Within HSE06@PBE, a neutral O vacancy (site 4 of 6) in HfZr3O8 (space group Amm2) (24-atom cell) is found to have a calculated width of the largest electronic gap close to E_F of 3.794 eV and a calculated energy gap between occupied and unoccupied states of 1.998 eV. Sc2AlN3 (space group P2/m) was studied in LDA, where its calculated width of the largest electronic gap close to E_F equals 0.322 eV and its calculated energy gap between occupied and unoccupied states equals 0.322 eV. cubic perovskite strontium titanate was studied in PBEsol, where its calculated width of the largest electronic gap close to E_F equals 1.812 eV and its calculated energy gap between occupied and unoccupied states equals 1.812 eV. Experiment gives it a band gap of 3.2 eV (298 K). W2S2SeTe (space group P3m1) was studied in HSE06@PBE, where its calculated width of the largest electronic gap close to E_F equals 1.069 eV and its calculated energy gap between occupied and unoccupied states equals 1.069 eV. A vanadium substitutional on tungsten (next to 3 Se and 3 Te) in W2Se3Te (space group P3m1) (1 in every 8 substituted) was studied in vdW-DF-C09 (remark: doubtful: the moment doesn't fit the electron count, so bands are partly filled on this k-mesh), where its calculated width of the largest electronic gap close to E_F equals 0.553 eV and its calculated energy gap between occupied and unoccupied states equals 0.000 eV. Y2Sc3AlN6 (space group Cm) was studied in PBEsol, where its calculated width of the largest electronic gap close to E_F equals 0.256 eV and its calculated energy gap between occupied and unoccupied states equals 0.256 eV. Within LDA, V(N)⁰ (site 6 of 16) in Si9Ge3N16 (space group P1) (28-site supercell) is found to have a calculated width of the largest electronic gap close to E_F of 1.221 eV and a calculated energy gap between occupied and unoccupied states of 0.000 eV. Within PBE0, Pb2HfTiO6 (space group P4mm) is found to have a calculated width of the largest electronic gap close to E_F of 4.190 eV and a calculated energy gap between occupied and unoccupied states of 4.190 eV. Within r²SCAN+rVV10, Cl(O) (next to 2 Ta) in TaNbO5 (space group Pm) (1 in every 20 substituted) is found to have a calculated width of the largest electronic gap close to E_F of 2.395 eV and a calculated energy gap between occupied and unoccupied states of 0.000 eV. In(Cd) (next to 2 S and 2 Se) in Cd2Zn2S3Se (space group Pm) (25% In-doped) was studied in mBJ, where its calculated width of the largest electronic gap close to E_F equals 1.866 eV and its calculated energy gap between occupied and unoccupied states equals 0.000 eV. Within HSE06, V(N)⁰ (next to 1 Al and 3 Ga) in GaAl2N3 (space group P3m1) (24-site supercell) is found to have a calculated width of the largest electronic gap close to E_F of 2.018 eV and a calculated energy gap between occupied and unoccupied states of 0.000 eV. Measurements on GaAl2N3 (alloy, P63mc) find a band gap of 4.87 eV (film, optical transmittance and reflectance). LiGe2N3 (space group Cmc21) was studied in HSE06+D3(BJ), where its calculated width of the largest electronic gap close to E_F equals 4.418 eV and its calculated energy gap between occupied and unoccupied states equals 4.418 eV. As measured, it has a band gap of 4.16 eV.